Computed values

1T-NiTe2 [P-3m1, #164] by PBE+D3(BJ) => volume 22 Å³ per atom; vs lab value: volume 22.94 Å³/atom (diffraction)
HfZrSi2O8 [I-4m2, #119] by r2SCAN meta-GGA => volume 11 Å³ per atom
CdZnO2 [P3m1] by r2SCAN+D3(BJ) => volume 14 Å³ per atom
ScBi2GaO6 [R-3, #148] by DFT (PBEsol) => volume 13 Å³ per atom
Zr6TiTe2 [P-62m, #189] by MACE-MPA-0 (machine-learned potential) => volume 22 Å³ per atom
TaTiS2Se2 [C2/m, #12], (100) biaxial strain, ε = +0.75% by PBE+D3(BJ) => volume 20 Å³ per atom
In5N2P2As [I-4m2] by MACE-MPA-0 (machine-learned potential) => volume 22 Å³ per atom
α-MoSi2 [I4/mmm], +1.2% uniaxial strain along [001] by PET-MAD-S 1.6 (machine-learned potential) => volume 13 Å³ per atom; vs lab value: unstrained MoSi2 (I4/mmm): volume 13.42 Å³/atom (diffraction)
ordered Ge0.2Si0.8C [R3m, #160] by optB88-vdW => volume 11 Å³ per atom
SnZn2Se2Te [P3m1] by DFT-LDA (remark: doubtful: it relaxed to a cell whose proportions differ from the given one's by over 8%) => volume 22 Å³ per atom
Pb2InNbO6 [Amm2, #38], (100) biaxial strain, ε = -2% by SevenNet-0 (machine-learned potential) => volume 15 Å³ per atom
cubic double perovskite Sr2GaTaO6 by PET-OMat-S (machine-learned potential) => volume 13 Å³ per atom; vs lab value: Sr2GaTaO6 (I4/m): volume 12.27 Å³/atom (298 K, diffraction)
K4PbCS [R3m, #160] by PBE+D3(BJ) => volume 35 Å³ per atom
HfZr2NbO8 [P-4m2, #115], (001) biaxial strain, ε = +0.75% by PET-OMAD-S (machine-learned potential) => volume 11 Å³ per atom
8H-ZnS by PET-OMAD-S (machine-learned potential) => volume 19 Å³ per atom; vs lab value: volume 19.71 Å³/atom (8-layer polytype, diffraction)
Sc2GaAlO6 [P-6m2, #187], (0001) biaxial strain, ε = -1.2% by SevenNet-l3i5 (machine-learned potential) => volume 11 Å³ per atom
rock-salt NaI, under an applied pressure of 4 GPa by MS2 => volume 29 Å³ per atom; vs lab value: NaI (Fm-3m) at ambient pressure: volume 33.90 Å³/atom (diffraction)
NaGaSSe [R3m] by DFT-LDA => volume 20 Å³ per atom
TiSiO4 [Ima2, #46], under an applied pressure of 3 GPa by MACE-MPA-0+D3(BJ) (machine-learned potential) => volume 17 Å³ per atom
Ir2Ni2SiGe [P3m1, #156], under an applied pressure of 2.5 GPa by DFT (PBEsol) => volume 13 Å³ per atom
SiO2 [Pna21, #33] by non-SCC DFTB (tight binding) => volume 14 Å³ per atom; vs lab value: SiO2 (P3121): volume 12.58 Å³/atom (diffraction)
MgAl3B8 [Pmmm], +2.4% biaxial strain in the (001) plane by r2SCAN meta-GGA => volume 9 Å³ per atom
KO4Cl [F-43m, #216], under an applied pressure of 4.5 GPa by DFT (PBE) => volume 16 Å³ per atom; vs lab value: KO4Cl (F-43m) at ambient pressure: volume 17.37 Å³/atom (diffraction)
Al3InN4 [Amm2], Ima2 order by SevenNet-l3i5+D3(BJ) (machine-learned potential) => volume 12 Å³ per atom
Mg7PbSe6Te2 [Amm2, #38] by PET-OMat-S (machine-learned potential) => volume 30 Å³ per atom
KLiSe [P4/nmm, #129], uniaxially strained by +0.8% along [100] by PBE+D4 => volume 24 Å³ per atom; vs lab value: unstrained KLiSe (P4/nmm): volume 24.62 Å³/atom (diffraction)
Zr3Si3P8 [P-6, #174] by DFT-LDA => volume 18 Å³ per atom
CsRbYTlCl6 [F-43m, #216] by rev-vdW-DF2 => volume 36 Å³ per atom
Zn3SeTe2 [P-3m1, #164] by DFT (PBEsol) => volume 21 Å³ per atom
TaMoAs2I2 [Cm, #8], uniaxially strained by +1% along [010] by PBE+D3(BJ) => volume 23 Å³ per atom
defect chalcopyrite ZnGa2S4 by SevenNet-l3i5 (machine-learned potential) => volume 22 Å³ per atom
BaPb2Sb2 [Cmc21, #36] by PBE+D3 (remark: doubtful: it relaxed to a cell whose proportions differ from the given one's by over 8%) => volume 37 Å³ per atom